First-principles data

[r2SCAN meta-GGA] SnPbTe2 (space group R-3m) (remark: without LO-TO splitting): maximum zone-center phonon frequency (no LO-TO splitting) = 109 cm⁻¹; vs measured: Pb0.5Sn0.5Te (alloy, cubic rocksalt, Fm-3m): highest zone-centre phonon = 29.04 cm⁻¹ (5 K, inelastic neutron scattering)